Calculated properties

Crystal  Space group  System  lab value  Functional  Result
ordered Zr0.5Ti0.5Si2  Amm2  -  -  GGA-PBEsol  lattice constant a 3.608 Å; unit-cell parameter b 3.594 Å; cell length c 14.01 Å; ρ 4.596 g/cc; average nearest-neighbor distance 2.528 Å; minimum atomic pair distance r_min 2.401 Å
K2Ge2CS  P3m1  -  -  GGA-PBE  lattice constant a 3.488 Å; cell length c 12.25 Å; ρ 3.441 g/cc; average nearest-neighbor distance 2.553 Å; minimum atomic pair distance r_min 2.096 Å
ordered Ga0.5Al0.5Sb  P3m1  aluminum-site zinc (Zn(Al)), 11.1% Zn-doped  -  GGA-PBE  lattice constant a 4.381 Å; cell length c 7.214 Å; mean distance between the dopant and its 4 nearest neighbours 2.650 Å; volume change per atom -0.461 %
ordered Mg0.4Zn0.6O  Imm2  magnesium-site indium (In(Mg)), 1 in every 6 substituted  -  r²SCAN  lattice constant a 3.266 Å; unit-cell parameter b 16.30 Å; cell length c 4.563 Å; mean distance between the dopant and its 4 nearest neighbours 2.102 Å; volume change per atom 2.887 %
CuAu-I ordered In0.5Ga0.5As  P-4m2  gallium-site cadmium (Cd(Ga)), 1 in every 8 substituted  -  r²SCAN  lattice constant a 4.173 Å; cell length c 5.932 Å; mean distance between the dopant and its 4 nearest neighbours 2.628 Å; volume change per atom 1.195 %
Mo2STe3  P3m1  Sb substituting for Te (site 3 of 3), 16.7% Sb  -  rev-vdW-DF2  lattice constant a 3.400 Å; cell length c 13.73 Å; mean distance between the dopant and its 3 nearest neighbours 2.840 Å; volume change per atom -1.394 %
hcp Zn  -  -  a = 2.66, c = 4.93 Å, density = 7.133 g/cm³ (hcp, 298 K)  GGA-PBE  lattice constant a 2.633 Å; cell length c 5.116 Å; ρ 7.071 g/cc; average nearest-neighbor distance 2.633 Å; minimum atomic pair distance r_min 2.633 Å
InBi  P4/nmm  bismuth-site tin (Sn(Bi)), 6.25% Sn-doped  -  GGA-PBEsol  lattice constant a 4.861 Å; cell length c 4.886 Å; mean distance between the dopant and its 4 nearest neighbours 3.126 Å; volume change per atom -0.984 %
BaPbS2  R-3m  -  -  GGA-PBEsol  lattice constant a 4.352 Å; cell length c 21.15 Å
FeCoPt2  Pmmm  -  -  GGA-PBEsol  lattice constant a 2.674 Å; unit-cell parameter b 3.685 Å; cell length c 5.355 Å; ρ 15.89 g/cc; average nearest-neighbor distance 2.637 Å; minimum atomic pair distance r_min 2.634 Å
ordered W0.5Mo0.5SSe  P-6m2  molybdenum-site antimony (Sb(Mo)), 1 in every 4 substituted  -  PBE+D3(BJ)  lattice constant a 3.301 Å; cell length c 12.23 Å; mean distance between the dopant and its 6 nearest neighbours 2.555 Å; volume change per atom 3.969 %
ZnO  F-43m  Al substituting for Zn, 1 in 16  -  GGA-PBEsol  lattice constant a 4.556 Å; mean distance between the dopant and its 4 nearest neighbours 1.800 Å; volume change per atom -0.155 %
ZnGeP2  P-4m2  -  -  GGA-PBEsol  lattice constant a 3.805 Å; cell length c 5.455 Å
ordered Ge2.5Si0.5N4  F-43m  germanium-site gallium (Ga(Ge)) (4-fold site), 1 in every 10 substituted  -  GGA-PBEsol  lattice constant a 8.172 Å; mean distance between the dopant and its 4 nearest neighbours 1.921 Å; volume change per atom 0.768 %
ordered PtGe0.25Si0.75  Pm  -  -  GGA-PBE  lattice constant a 5.709 Å; unit-cell parameter b 3.648 Å; cell length c 6.052 Å; lattice angle β of the conventional cell 90.16 deg
ordered Ta0.5Nb0.5P  Pc  phosphorus-site silicon (Si(P)) (site 2 of 2), 12.5% Si-doped  -  GGA-PBEsol  lattice constant a 4.713 Å; unit-cell parameter b 4.715 Å; cell length c 6.103 Å; mean distance between the dopant and its 6 nearest neighbours 2.556 Å; volume change per atom 0.762 %
Ga6TeSe3S2  Cm  -  -  PBE+D3(BJ)  lattice constant a 6.522 Å; unit-cell parameter b 11.30 Å; cell length c 8.262 Å; ρ 4.798 g/cc; average nearest-neighbor distance 2.439 Å; lattice angle β of the conventional cell 105.6 deg
MgB2Si2  Pnnm  N substituting for Si, 12.5% N  -  GGA-PBEsol  lattice constant a 5.352 Å; unit-cell parameter b 7.361 Å; cell length c 3.288 Å; mean distance between the dopant and its 3 nearest neighbours 1.553 Å; volume change per atom -4.720 %
ordered Sc0.5Al0.5N  P3m1  -  -  r²SCAN  lattice constant a 3.299 Å; cell length c 15.76 Å
HfNbAlC  P-3m1  -  -  GGA-PBE  lattice constant a 3.193 Å; cell length c 14.17 Å
HfZrSi2O8  I-4m2  -  -  GGA-PBEsol  lattice constant a 6.599 Å; cell length c 5.971 Å
Cd2PCl  P3m1  -  -  GGA-PBEsol  lattice constant a 4.289 Å; cell length c 6.842 Å; ρ 4.436 g/cc; average nearest-neighbor distance 2.529 Å; minimum atomic pair distance r_min 2.446 Å
In6GaAs7  P1  -  -  GGA-PBEsol  lattice constant a 4.262 Å; unit-cell parameter b 7.378 Å; cell length c 12.79 Å
MgSnAs2  R3m  -  -  GGA-PBEsol  lattice constant a 4.286 Å; cell length c 20.76 Å; ρ 4.417 g/cc; average nearest-neighbor distance 2.580 Å; minimum atomic pair distance r_min 2.533 Å
ordered Sn0.1Si0.4Ge0.5  Cm  -  -  GGA-PBE  lattice constant a 13.38 Å; unit-cell parameter b 4.036 Å; cell length c 9.896 Å; ρ 4.236 g/cc; average nearest-neighbor distance 2.442 Å; lattice angle β of the conventional cell 119.4 deg
Pt4NiSi5  P3m1  Al substituting for Si (site 2 of 5), 20% Al  -  GGA-PBE  lattice constant a 3.772 Å; cell length c 13.09 Å; mean distance between the dopant and its 7 nearest neighbours 2.538 Å; volume change per atom 0.334 %
Ru2NiAl3  Cmmm  -  -  GGA-PBEsol  lattice constant a 4.101 Å; unit-cell parameter b 12.34 Å; cell length c 3.019 Å
NiO  R-3m  nickel-site gold (Au(Ni)), 1 in every 14 substituted  -  GGA-PBEsol  lattice constant a 2.963 Å; cell length c 7.124 Å; mean distance between the dopant and its 6 nearest neighbours 2.343 Å; volume change per atom 3.221 %
Bi2O2Se  I4/mmm  -  a = 3.89 Å (body-centred tetragonal layered, X-ray diffraction)  GGA-PBEsol  lattice constant a 3.873 Å; cell length c 12.15 Å; ρ 9.639 g/cc; average nearest-neighbor distance 2.503 Å; Se–neighbour distance averaged over the 20 closest atoms 3.520 Å
Ga5AlP3As3  Pm  arsenic-site tellurium (Te(As)) (site 2 of 3), 1 in every 6 substituted  -  r²SCAN  lattice constant a 6.912 Å; unit-cell parameter b 3.966 Å; cell length c 9.691 Å; mean distance between the dopant and its 4 nearest neighbours 2.676 Å; volume change per atom 2.963 %
Ta3VO10  P-4  -  -  GGA-PBEsol  lattice constant a 6.942 Å; cell length c 3.960 Å
Ta2O5  Pbam  Zr substituting for Ta, 1 in 8  -  GGA-PBEsol  lattice constant a 5.884 Å; unit-cell parameter b 11.97 Å; cell length c 3.648 Å; mean distance between the dopant and its 5 nearest neighbours 2.020 Å; volume change per atom 5.600 %